{"compound": "CuPt-ordered GaP0.5As0.5", "system": "pressure: 0.5 GPa", "method": "HSE06@PBE", "calculated bandgap [eV]": 1.82, "measured": "GaP0.5As0.5 (alloy, F-43m) at ambient pressure: band gap 2.0 eV (300 K)"}
{"compound": "LuAlH6 (lutetium aluminum hydride)", "space_group": "R-3m", "method": "HSE06 hybrid DFT", "calculated bandgap [eV]": 2.96}
{"compound": "intermetallic Ti3Pb", "space_group": "Cmcm", "method": "DFT-LDA", "calculated bandgap [eV]": 0.00}
{"compound": "intermetallic SrScIr2Ga2", "space_group": "P-3m1", "method": "HSE06 hybrid DFT", "calculated bandgap [eV]": 0.00}
{"compound": "BiTaO4 (bismuth tantalum oxide)", "space_group": "Pnna", "method": "HSE06 hybrid DFT", "calculated bandgap [eV]": 4.43, "measured": "BiTaO4 (P-1): band gap 2.77 eV (powder, UV-visible diffuse reflectance)"}
{"compound": "BaGa2PbO6 (barium gallium lead oxide)", "space_group": "R-3", "method": "HSE06 hybrid DFT", "calculated bandgap [eV]": 3.77}
{"compound": "Ca3Ni8In", "space_group": "R3m", "method": "r2SCAN meta-GGA", "calculated bandgap [eV]": 0.00}
{"compound": "TaW4MoN6", "space_group": "P-6m2", "method": "HSE06 hybrid DFT", "calculated bandgap [eV]": 0.00}
{"compound": "intermetallic MnCo2Sn", "space_group": "Fm-3m", "system": "(111) biaxial strain, ε = +1%", "method": "HSE06 hybrid DFT", "calculated bandgap [eV]": 0.00}
{"compound": "C8H7BrO2Ru", "space_group": "P-1", "system": "pressure: 6 GPa", "method": "GW (G0W0 from r²SCAN)", "calculated bandgap [eV]": 4.41}
{"compound": "CS2", "space_group": "Pnma", "system": "pressure: 2 GPa", "method": "r²SCAN+D3(BJ)", "calculated bandgap [eV]": 2.59}
{"compound": "RbSnTe2", "space_group": "I4/mcm", "method": "optB86b-vdW", "calculated bandgap [eV]": 0.00}
{"compound": "Nb2WSi3C6", "space_group": "P3m1", "method": "HSE06 hybrid DFT", "calculated bandgap [eV]": 0.00}
{"compound": "LiGaMn2O6", "space_group": "R3", "system": "spins ferromagnetic", "method": "LMBJ", "calculated bandgap [eV]": 2.21}
{"compound": "VCrGaC (vanadium chromium gallium carbide)", "space_group": "P3m1", "system": "P3m1 ordering, 33% unlike pairs", "method": "HSE06 hybrid DFT", "calculated bandgap [eV]": 0.00}
{"compound": "K2ScTlI6 (potassium scandium thallium iodide)", "space_group": "R3", "method": "HSE06 hybrid DFT", "calculated bandgap [eV]": 3.30}
{"compound": "C16H15", "space_group": "P-1", "system": "at 1.5 GPa", "method": "non-SCC DFTB+LJ (tight binding)", "calculated bandgap [eV]": 0.70}
{"compound": "C14 TaCo2", "method": "AM05", "calculated bandgap [eV]": 0.00}
{"compound": "intermetallic Mo2Ru7Co", "space_group": "P3m1", "method": "HSEsol", "calculated bandgap [eV]": 0.00}
{"compound": "Ti5Te4", "space_group": "I4/m", "system": "at 1.5 GPa", "method": "r2SCAN meta-GGA", "calculated bandgap [eV]": 0.00}
{"compound": "intermetallic SnZn3", "space_group": "Pm-3m", "system": "at the lattice parameters of SnNi3", "method": "HSE06 hybrid DFT", "calculated bandgap [eV]": 0.00}
{"compound": "Mn2B (manganese boride)", "space_group": "Fddd", "method": "MN15-L", "calculated bandgap [eV]": 0.00, "measured": "Mn2B (phase not stated): band gap 0 eV (a metal, no gap)"}
{"compound": "intermetallic NbW6Al", "space_group": "P4/mmm", "system": "(001) biaxial strain, ε = +1.6%", "method": "DFT (PBEsol)", "calculated bandgap [eV]": 0.00}
{"compound": "NbV2S5Se", "space_group": "P3m1", "method": "HSE06 hybrid DFT", "calculated bandgap [eV]": 0.00}
{"compound": "CO2", "space_group": "P6222", "method": "mTASK", "calculated bandgap [eV]": 8.40}
{"compound": "Cs2AuH5 (cesium gold hydride)", "space_group": "I4mm", "system": "(001) biaxial strain, ε = -2%", "method": "HSE06 hybrid DFT", "calculated bandgap [eV]": 2.28}
{"compound": "Cd7S2Se2Te3", "space_group": "R3m", "method": "r²SCAN-L", "calculated bandgap [eV]": 0.33}
{"compound": "Ag3Ga2BiSe6", "space_group": "C2/m", "method": "r2SCAN meta-GGA", "calculated bandgap [eV]": 0.00}
{"compound": "TeSO4", "space_group": "C2/c", "method": "HSE06+D3", "calculated bandgap [eV]": 3.89}
{"compound": "C6F6", "space_group": "P21/c", "method": "HSE06+D3(BJ)", "calculated bandgap [eV]": 4.75, "measured": "C6F6 (fluorographene): optical gap 3.1 eV (fluorinated graphene paper, approximate, optical transmission)"}
{"compound": "Ba4Hf3O10", "space_group": "I4/mmm", "system": "-3% uniaxial strain along [001]", "method": "HSE06 hybrid DFT", "calculated bandgap [eV]": 5.03}
{"compound": "CaNiN (calcium nickel nitride)", "space_group": "P4/mmm", "method": "PBEsol+DMFT", "calculated bandgap [eV]": 0.00}